According to SG4, Sr$_4$SnTe$_5$ in I4/mmm (uniaxial [001] strain of -1.5%) has an energy relative to the unstrained structure of 2.458 meV/atom and an applied uniaxial stress (σ > 0 for tension) of -1.504 GPa.
Experiment gives GaP (P63mc) a band gap of 2.19 eV (nanostructure, film, 10 K, photoluminescence excitation). According to GLLB-SC, hexagonal GaP (uniaxial [11$\bar{2}$0] strain of +1.6%) has a computed energy band gap of 2.0 eV.
According to PBEsol, HgSiF$_6$ in R$\bar{3}$ has a volume of 13 A^3/atom.
At the HSE06 level, Cd5HgS6 in P3m1 shows a computed E$_g$ (direct) of 1.636 eV.
According to PBEsol, Sc$_4$CSe$_3$ in Cmmm has a volume of 18 A^3/atom.
According to WC, AgNi$_5$ in Pmmm has a mean density of states in a window of roughly ±0.2 eV centred on E$_F$ of 1.609 states/eV per atom, a spin polarization P close to the Fermi level of -78.10 % and a largest on-site spin moment of 0.634 Bohr magnetons.
At the LDA level, PbGe$_5$ in Cm shows a computed energy band gap of 0.0 eV.
According to BEEF-vdW, Ti2S4Br3Cl in P1 has a computed energy band gap of 0.9 eV.